Calculated properties

PBEsol gives NaGaW2O8 [P-3m1] a volume of 14.7 A^3/atom.
rVV10 gives orthorhombic C4H11NO2Te [Pmn21, orthorhombic] a volume of 9.2 A^3/atom.
Experiment gives O3PbV (P4mm) a volume of 13.53 Å³/atom (300 K, diffraction). LDA+U gives cubic O3PbV a volume of 11.3 A^3/atom.
When FePt (P4/mmm) is measured, the volume is 13.70 Å³/atom (diffraction). SCAN predicts that L10 FePt has a volume of 13.5 A^3/atom.
vdW-DF-C09 predicts that MoRh2Pt [Pmm2] (+1.5% uniaxial strain along [010]) has a volume of 14.4 A^3/atom.
PBEsol predicts that rhombohedral BiCl6InLi2 [R-3, rhombohedral] has a volume of 27.8 A^3/atom.
HSE06+D3 gives trigonal ordered Ga0.875Al0.125Se0.625S0.375 [P3m1, trigonal] (biaxially strained by +1.5% in the (0001) plane) a volume of 24.5 A^3/atom.
r2SCAN gives monoclinic AgCo8NiPt2 [P2/m, monoclinic] (under uniaxial strain of +2% in the [010] direction) a volume of 12.3 A^3/atom.